{"compound": "CsSrPd₃Sb₃", "space_group": "C2/m", "method": "r²SCAN", "formation enthalpy [eV atom⁻¹]": -0.7}
{"compound": "double perovskite Ba₂CoWO₆", "method": "r²SCAN+U", "maximum atomic magnetic moment μ_max [μ_B]": 2.65, "saturation magnetisation μ_0M_s [T]": 0.00, "lowest energy among non-FM spin configurations, referenced to FM [meV per magnetic atom]": -7, "experiment": "ordered moment = 2 μB (cubic double perovskite, rock-salt ordered, powder, for Co, 2 K, neutron diffraction), saturation moment per atom = 0.21 μB (in a saturating field, 1.6 K, pulsed-field magnetization)"}
{"compound": "TlPb₂O₂Br", "space_group": "P2₁/m", "method": "HSE06+D3", "volume per atom [Å^3/atom]": 24}
{"compound": "Si₂P₂S", "space_group": "P4₂/mnm", "method": "r²SCAN", "formation enthalpy [eV atom⁻¹]": -0.3}